## Nb5MoN6 (P-62m, No. 189)
GGA-PBEsol results
room-temperature resistivity: 16.6 μΩ cm

## Ga2CuLiSe4 (I-4, No. 82), uniaxial [110] strain of +1.5%, laterally clamped
GGA-PBEsol results
remark: without LO-TO splitting
highest-frequency Γ mode without LO–TO splitting: 359 1/cm

## Mg2SrCs2S4 (C2/m, No. 12)
r2SCAN+D3(BJ)-ATM results
volume: 29.3 Å^3/atom

## Tl2CuAgS4 (I-42m, No. 121), +2.4% isotropic strain within the (001) plane
r²SCAN results
E(ε) − E(0): 3.805 meV per atom
half-trace of the in-plane stress tensor (compression negative): 1.043 GPa

## Cd3ZnTe4 (Amm2), +3% uniaxial strain along [100]
HSE results
computed band gap: 1.48 eV

## ScYOSe2 (P4/nmm, No. 129)
HSE results
volume: 20.6 Å^3/atom

## MoTa5Si2 (P-4m2, No. 115)
GGA-PBEsol results
DOS near EF (about ±0.2 eV): 0.861 states/eV per atom
Hill-averaged shear modulus GH: 109.0 GPa
Hill Young's modulus EH: 280.8 GPa
C11: 399.1 GPa
C12: 134.2 GPa
C13: 123.2 GPa

## InAlAg2SeS3 (P1, No. 1)
HSE results
volume: 23.9 Å^3/atom

## InCaSrNaBr6 (R3, No. 146)
GGA-PBEsol results
remark: without LO-TO splitting
highest-frequency Γ mode without LO–TO splitting: 188 1/cm

## Al2Ga3In2P7 (R3m, No. 160)
HSE results
computed band gap: 1.82 eV

## cinnabar-type HgSe
GGA-PBEsol results
C33: 59.34 GPa
C44: 18.92 GPa
Poisson's ratio (Hill): 0.294
longitudinal sound velocity vl (polycrystalline): 2.365 km/s
polycrystalline transverse sound velocity: 1.276 km/s
θD from elastic constants: 144.3 K
expt.: HgSe (F-43m): Poisson's ratio 0.361 (isotropic average of measured elastic constants), Debye temperature 151 K

## cubic perovskite BaMoO3 (Pm-3m), +3.6% biaxial strain in the (001) plane, other dimensions held
PBEsol+DMFT results
long-time d-shell moment in the paramagnet (maximum over sites): 0.821 μ_B
largest equal-time local magnetic moment of any d shell: 1.876 μ_B
quasiparticle mass enhancement: 1.865

## L12 PtMn3 (Pm-3m, No. 221), -1.2% [110] uniaxial strain
r²SCAN results
remark: doubtful: the cells may differ in a second way, such as a distortion that only some of them made, so their differences needn't come from the stated change; without LO-TO splitting
highest-frequency Γ mode without LO–TO splitting: 274 1/cm

## InLaSi2 (P-3m1, No. 164), -4.5% isotropic strain within the (11-20) plane
GGA-PBEsol results
DOS near EF (about ±0.2 eV): 0.358 states/eV per atom
E(ε) − E(0): 38.19 meV per atom
half-trace of the in-plane stress tensor (compression negative): -6.082 GPa

## TiLaC (Pmmn, No. 59), in the unit cell of LaScC
GGA-PBEsol results
DOS near EF (about ±0.2 eV): 1.063 states/eV per atom
(ρλ)_avg over directions: 15.97 10⁻¹⁶ Ω m²

## Mg4BeS5 (I-4m2, No. 119)
GGA-PBEsol results
lowest optical-branch frequency at the BZ center (negative for an imaginary mode): 70.81 1/cm
mean electronic dielectric constant ε∞: 4.393
directionally averaged long-wavelength refractive index: 2.096
birefringence (ne − no): -0.016